DFT results

Sc3Ta3Al2N2 (scandium tantalum aluminum nitride) (space group Amm2, orthorhombic) by PET-OMAD-S (machine-learned potential) -> E_form -0.89 eV per atom
mercury(II) telluride (HgTe) (space group I-4m2, tetragonal), (100) face, 14.7 Å film by PBEsol -> mean nearest-neighbour distance 2.978 Å, distance between the top and bottom atomic planes of the slab 12.15 Å, shortest nearest-neighbor distance 2.941 Å
MgHgS2 (magnesium mercury sulfide) (space group P4/mmm, tetragonal), (110) face, 16.3 Å film by LDA -> electron work function 5.15 eV
cobalt metal (Co), (111)-oriented slab, about 14 Å thick, with Rh for the outermost Co by PBE -> mean nearest-neighbour distance 2.485 Å, out-of-plane distance between the outermost atoms 12.43 Å, nearest-neighbor distance between a substituted site and the rest of the film 2.595 Å
Sc2AlGaSiO8 (space group Cm, monoclinic) by PBEsol (remark: doubtful) -> reciprocal of the direction-averaged inverse hole effective mass 2.251 m_0
L10 MnGa (110), 9.6 Å film by LDA -> magnetic moment per atom 1.33 μB/atom
wurtzstannite copper cadmium germanium sulfide, Cl substitutional on S (ClS) (site 2 of 3), 1 in 16 by PET-OMat-S (machine-learned potential) -> substitution energy E_sub 0.29 eV
δ-titanium(III) nitride, F substitutional on N (FN), 1 in 16 by PBEsol -> substitution energy E_sub -0.20 eV
TiAlGa2O6 (titanium aluminum gallium oxide) (space group R3, rhombohedral) by PBEsol -> maximum atom-resolved spin moment 0.828 Bohr magnetons, enthalpy of mixing ΔH_mix from the R3 end members TiAl3O6 and TiGa3O6 4.221 meV/atom
Ga4AsN3 (space group P-43m, cubic), Sn substitutional on Ga (SnGa), 1 in 16 by PW91 (remark: doubtful: it includes the strain energy of another functional's geometry) -> substitution energy E_sub 1.01 eV
NaNbO3 (space group R3c) by PBEsol -> static dielectric constant 52.7; vs observed: NaNbO3 (Pbcm): static permittivity = 260 (298 K, at 1 kHz)
2-MnP4 (space group P-1) by MACE-MPA-0 (machine-learned potential) -> volume 14.3 Å3/atom; vs observed: volume = 14.61 Å³/atom (diffraction)
CuCrSnS4 (copper chromium tin sulfide) (space group Imma, orthorhombic), Ga substitutional on Sn (GaSn), 1 in 4 by PBEsol+U (remark: doubtful) -> total spin moment per cell 0.001 Bohr magnetons, maximum atom-resolved spin moment 3.098 Bohr magnetons
Cd2SeTe (11-20) (space group P3m1, trigonal), 11.0 Å film by HSEsol -> theoretical Eg (direct) 2.104 eV
Si2GeSn (space group R3m, rhombohedral), P substitutional on Si (PSi) (next to 1 Ge and 3 Sn), 1 in 14 by LDA (remark: doubtful) -> substitution energy E_sub 0.03 eV
Nb2WVO8 (niobium tungsten vanadium oxide) (space group Cmm2, orthorhombic), (010) face, 6.8 Å film by r2SCAN (remark: not the ground state) -> electron work function 4.85 eV